When rhombohedral AlGaIn3Sb5 [R3m, rhombohedral] is calculated with HSE (remark: doubtful), the calculated direct band gap is 0.252 eV.
When Zr3Si3N8 [R-3m] is calculated with r²SCAN, the calculated direct band gap is 1.935 eV.
When rhombohedral GaAl2P3 [R3, rhombohedral] is calculated with WC, the calculated direct band gap is 1.799 eV.
We ran GGA-PBEsol on AlSiO3 [P-31m] and found that its calculated direct band gap is 5.331 eV.
When triclinic VBiPbO5 [P-1, triclinic] ([001] axis strained uniaxially by -1%) is calculated with HSE, the calculated direct band gap is 4.018 eV.
When tetragonal AlZnBTe4 [I-4, tetragonal] is calculated with HSE, the calculated direct band gap is 2.398 eV.
As measured, RbH (Fm-3m) has a band gap of 4.91 eV (powder, optical transmission). When hexagonal RbH (rubidium hydride) [P63/mmc, hexagonal] is calculated with r²SCAN, the calculated direct band gap is 3.220 eV.
We ran HSE on cubic PdSrF6 [Fm-3m, cubic] and found that its calculated direct band gap is 4.550 eV, its polycrystalline shear modulus in the Voigt-Reuss-Hill approximation is 18.71 GPa, its Hill Young's modulus EH is 49.99 GPa, its C11 is 129.3 GPa, its C12 is 11.50 GPa and its C44 is 6.43 GPa.